At the DFT (PBEsol) level, NaKO (F4̄3m) (at 15 GPa) shows an atomic volume of 14.2 Å³/atom.
At the CHGNet 0.3.0 (machine-learned potential) level, Pd4GeSi (P-6m2) shows an atomic volume of 15.0 Å³/atom.
According to DFT (PBE), GeAs₂STe₃ (Imm2) has an atomic volume of 27.8 Å³/atom.
Measurements on SiC (P63mc) find a volume of 10.34 Å³/atom (8-layer polytype, diffraction). According to DFT (PBEsol), 8H-silicon carbide has an atomic volume of 10.3 Å³/atom.
At the MACE-MPA-0 (machine-learned potential) level, SnZrCs₄I₁₂ (R3̄m) shows an atomic volume of 48.7 Å³/atom.
At the DFT (PBE) level, wurtzite aluminum phosphide (P6₃mc) (+3% uniaxial strain along [11-20]) shows an atomic volume of 21.2 Å³/atom.
According to DFT (r2SCAN), SnGe4Si7 (Cm) has an atomic volume of 22.0 Å³/atom.
At the revTPSS level, NiZrGe₂ (Pmc2₁) shows an atomic volume of 15.8 Å³/atom.